DFT results

* Y2Tl5O2 (I4/mmm, tetragonal): r2SCAN+rVV10 net magnetic moment 0.00 μB/atom
* PbBiOF3 (Pmm2, orthorhombic): r2SCAN+rVV10 formation energy -2.19 eV/atom
* Mg2Ti2AlB10 (P6/mmm, hexagonal): r²SCAN formation energy -0.55 eV/atom
* Li4MgWN4 (Pmmn): r²SCAN net magnetic moment 0.00 μB/atom
* Li2GeTeO6 (R3, rhombohedral): HSE06 net magnetic moment 0.00 μB/atom
* BeV2O6 (C2, monoclinic): DD-r2SCANH excess of the least direct gap over the band gap by DD-r2SCANH 0.04 eV
* Ga3Al2SiSb4 (C2, monoclinic): r2SCAN, Reuss's bound at 300 K Reuss bulk modulus at 300 K by r2SCAN 54.8 GPa
* GeBrCl (Pc): HSE06 calculated band gap 3.02 eV
* α-bismuth(III) selenide: PBEsol formation energy -0.38 eV/atom; vs measured: formation enthalpy -139.6 kJ/mol (powder, 298 K, EMF of concentration cells)
* Li2PdSb (P63/mmc, hexagonal): r²SCAN density 5.30 g/cm³, energy above competing phases 94 meV/atom, cohesive energy 3.05 eV/atom, states at Fermi level 0.50 per eV per atom
* lithium hexafluorogermanate (P321, trigonal): r²SCAN density 3.60 g/cm³, energy above competing phases -68 meV/atom, cohesive energy 4.33 eV/atom
* C15 TaV2 (Fd-3m): PBEsol density 10.72 g/cm³, states at Fermi level 1.74 per eV per atom
* spinel cadmium indium selenide: HSE06 volume 26.7 Å³/atom
* PbMg2SnO6 (R3): HSE06 net magnetic moment 0.00 μB/atom
* KBaScH6 (P-6, hexagonal): r2SCAN+rVV10 formation energy -0.53 eV/atom
* Ag6S5 (P1, triclinic): r²SCAN formation energy 0.03 eV/atom
* TlGe3TeI5 (P3m1, trigonal): HSE06 calculated least direct gap 0.81 eV
* K3Be4(P3O10)(PO4)2 (C2, monoclinic): r2SCAN+rVV10 (remark: without LO-TO splitting) highest zone-center phonon frequency 1281 cm-1
* PdSbPo (P213): r²SCAN density 9.57 g/cm³, energy above competing phases 8 meV/atom, cohesive energy 3.23 eV/atom, states at Fermi level 0.42 per eV per atom
* strontium orthoplumbate (I4/mmm, tetragonal): HSE06 calculated least direct gap 3.32 eV, density 6.59 g/cm³, energy above competing phases 83 meV/atom; vs measured: Sr2PbO4 (orthorhombic Pbam): band gap 1.75 eV (powder, 300 K, UV-Vis diffuse reflectance)
* RuPtBe2 (Fm-3m, cubic): r²SCAN mean ε2 of the transitions between bands from 800 to 2500 nm 19.7, mean absorption of a small sphere in water from 700 to 1350 nm 2.8 μm² per μm³, mean absorption of a small sphere in water from 400 to 700 nm 25.7 μm² per μm³
* YCuAl2 (Cmcm, orthorhombic): r²SCAN width of the hyperbolic range of photon energy 0.00 eV, chroma C* 2, lightness L* 80, redness a* -1, yellowness b* 0.00, least plasma energy over polarisations 2.50 eV
* Hf2NbIn (Fm-3m): r2SCAN+rVV10 calculated band gap 0.00 eV
* La3MgTa5O18 (P321, trigonal): PBEsol formation energy -3.14 eV/atom